First-principles data

B2 Cr1 Fe1 in Pmc2_1 was studied in r²SCAN, where its mean atomic volume equals 8.3 Å3/atom. B2 Hf1 Rh5 Y2 in P4/mbm was studied in r²SCAN, where its mean atomic volume equals 14.9 Å3/atom. Fe1 Nb1 Rb1 Te3 in P2_1/m was studied in r2SCAN+rVV10, where its mean atomic volume equals 29.0 Å3/atom. Within r2SCAN+rVV10, C15H15NO3S in P-1 is found to have a mean atomic volume of 9.3 Å3/atom. Au1 Mg1 Pd1 Pt1 in Pmmm was studied in r²SCAN, where its mean atomic volume equals 15.8 Å3/atom. Al4 Au1 Ga2 La1 in P4/mmm was studied in r²SCAN, where its mean atomic volume equals 19.4 Å3/atom. Within r2SCAN+rVV10, I2 Rb1 Tl1 in R-3m is found to have a mean atomic volume of 45.4 Å3/atom. Within r²SCAN, Ba3In2MoO9 in P-3m1 is found to have a mean atomic volume of 14.4 Å3/atom. Within r²SCAN, La3Al5 in Cmcm is found to have a mean atomic volume of 26.2 Å3/atom. Within r²SCAN, Au3 Zn4 in R-3m is found to have a mean atomic volume of 16.7 Å3/atom. TlV3O6(SeO3)2 in P63 was studied in r²SCAN, where its mean atomic volume equals 14.1 Å3/atom. As measured, it has a volume of 13.96 Å³/atom (296 K, diffraction). Within r2SCAN+rVV10, K3 Pm2 Se6 Tb1 in C2/m is found to have a mean atomic volume of 29.6 Å3/atom. Within r²SCAN, P1 Si6 V10 in P-31m is found to have a mean atomic volume of 12.9 Å3/atom. PbSn2I6 in R-3m was studied in r2SCAN+rVV10, where its mean atomic volume equals 41.2 Å3/atom. Mg1 Ti1 Zn2 in Fm-3m was studied in r²SCAN, where its mean atomic volume equals 15.9 Å3/atom. Within r²SCAN, Pd2 Pt1 Ta1 in I-4m2 is found to have a mean atomic volume of 15.3 Å3/atom. Ba5 La1 Si6 in Pnma was studied in r²SCAN, where its mean atomic volume equals 31.9 Å3/atom. Within r²SCAN, Cr1 Ga3 Pt4 Sr2 in P-4m2 is found to have a mean atomic volume of 19.6 Å3/atom. Within r2SCAN+rVV10, K6AlP3 in P21/m is found to have a mean atomic volume of 28.5 Å3/atom. Br2 Cl1 Cs1 Cu2 in Cmcm was studied in r2SCAN+rVV10, where its mean atomic volume equals 26.8 Å3/atom. Within r²SCAN, Au6 Cu5 in Immm is found to have a mean atomic volume of 15.3 Å3/atom. Co1 Ni2 V1 in P4/mmm was studied in r²SCAN, where its mean atomic volume equals 10.9 Å3/atom. O8 Sn1 Ti1 Zr2 in P2 was studied in r²SCAN, where its mean atomic volume equals 11.8 Å3/atom. Co2 In5 Mg4 in P2/m was studied in r²SCAN, where its mean atomic volume equals 20.2 Å3/atom.